Sr₃C₃I₂ [Cmcm, #63] | the RPA on formation and cohesion (on r²SCAN's orbitals) | formation energy by the RPA -0.83 eV per atom | cohesive energy by the RPA 4.37 eV per atom
Ti₂SeS₂ [P-1, #2] | r²SCAN+rVV10 (remark: the magnetic order is undecided) | net magnetic moment 0.0 μB/atom
CdMn₂UO₆ [R3, #146] | r²SCAN+U+rVV10 | formation energy -2.4 eV/atom
K3SnOF5 [P21] | DD-RSH-CAM with spin-orbit coupling | theoretical band gap 8.3 eV
ScTaO₃S [Pmmm, #47] | r²SCAN+rVV10 | density 6.09 g/cm³ | energy above competing phases 191 meV/atom | cohesive energy 6.87 eV/atom | states at Fermi level 0.00 per eV per atom
Pb₅O₄ [Pmmn, #59] | r²SCAN+rVV10 | formation energy -1.1 eV/atom
Lu2CuFeO5 [P-6m2] | r²SCAN+U | theoretical band gap 1.5 eV
Ru₃Se₅F₂ [P2₁, #4] | r²SCAN+rVV10 | volume 17 Å³/atom
ZrNbN2 [R-3m] | DFT (r2SCAN) | net magnetic moment 0.0 μB/atom
Fe3N2S [Cmc21] | DFT (r2SCAN) | shear modulus 40 GPa | Young's modulus 108 GPa
SrNiO₂ [Cmcm, #63] | r²SCAN+U | density 5.36 g/cm³ | energy above competing phases 128 meV/atom
Sc₆Mn₃Ni₇Ga₂ [C2/m, #12] | DFT (r2SCAN) | shear modulus 66 GPa | Young's modulus 168 GPa
(CH₃F)₂(Cl₂) [P2₁/c, #14] | rev-vdW-DF2 | volume 13 Å³/atom
LiFe4N4 [I4/m] | DFT (r2SCAN) | shear modulus 34 GPa | Young's modulus 92 GPa
Fe₃S₂Cl₅ [Imm2, #44] | r²SCAN+U+rVV10 | volume 23 Å³/atom
RhSiSe3Cl [Cmc21] | r²SCAN+rVV10 | theoretical band gap 1.4 eV
La₂NiO₅ [Pc, #7] | r²SCAN+U (remark: the magnetic order is undecided) | largest atomic moment 1.42 μB | magnetisation 0.11 T | size of the spin polarisation at Fermi level 100 % | lead of parallel spins over the best other order 0.0 meV per magnetic atom
Zr₈MnRu₃O₂ [R-3m, #166], double counting: fixed, bands: r2scan, kelvin: 600 | r²SCAN+DMFT at 600 K with a fixed double counting, paramagnetic | paramagnet's gap by DMFT 0.0 eV | mass enhancement by DMFT 1.19 | electronic heat capacity coefficient γ by DMFT, per formula unit 26.4 mJ/(mol K²) | lasting local moment by DMFT 0.91 μB | instantaneous local moment by DMFT 2.34 μB
Ti₁₅MnC₁₅H [R-3m, #166] | DFT (r2SCAN) | theoretical band gap 0.0 eV
NaBaInTeO6 [P-6c2] | DFT (r2SCAN) | theoretical least direct gap 3.03 eV | theoretical band gap with spin-orbit coupling 2.84 eV
BiGaO₄ [I4₁md, #109] | DFT (r2SCAN) | density 8.02 g/cm³ | cohesive energy 4.10 eV/atom | states at Fermi level 0.011 per eV per atom
AGS (AgGaS₂) [P6₃/mmc, #194] | hybrid DFT (HSE06) | theoretical least direct gap 0.95 eV; vs measured: AgGaS2 (I-42d): band gap = 2.64 eV (optical absorption edge)
FeScRuO₅ [P2₁/c, #14] | r²SCAN+U | formation energy -2.1 eV/atom
VCu [Pbcm, #57] | DFT (r2SCAN) | largest atomic moment 1.33 μB | magnetisation 0.00 T | size of the spin polarisation at Fermi level 0.00 % | lead of parallel spins over the best other order -39 meV per magnetic atom